First-principles data

Sc₂AlN₃ [P3̄m1] by PBE -> mean electron effective mass 0.30 m_e
SnSrNb₂O₆ [P4/mmm] by MACE-MPA-0 (machine-learned potential) -> bulk modulus 184 GPa
HfVN₂ [P4/mmm] by PBE (remark: doubtful; without LO-TO splitting) -> highest zone-center phonon frequency 543 cm-1
Nb₃NiZn [I4mm], under uniaxial strain of -1.6% in the [100] direction by PET-OMAD-S (machine-learned potential) -> energy relative to the unstrained cell 0.768 meV/atom, uniaxial stress, positive in tension -1.087 GPa
alpha-manganese(II) sulfide [Fm3̄m], at p = 12 GPa by PBE (remark: not the ground state; without LO-TO splitting) -> highest zone-center phonon frequency 299 cm-1; vs experiment: MnS (rock salt, Fm-3m) at ambient pressure: highest zone-centre phonon = 185 cm⁻¹ (infrared reflectance)
Al₂PAs [R3m], +3.6% [0001]/[11̄00] shear strain by HSE06@PBE -> calculated band gap 1.92 eV
Tl₄AgInH₈ [Cmmm] by PBE -> density of states within about 0.4 eV of the Fermi level 0.209 states/eV per atom
Ni₃TeO₆ (nickel orthotellurate) [R3], ε_biax = +1% in the (0001) plane by PBEsol -> lattice constant a 5.119 Å, lattice constant c 13.60 Å, density 6.452 g/cm³, mean distance to the nearest neighbour 1.996 Å, shortest distance from Ni to its first shell of neighbours 2.005 Å, longest distance from Ni to its first shell of neighbours 2.127 Å; vs experiment: unstrained Ni3TeO6 (R3): a = 5.103, c = 13.755 Å (diffraction)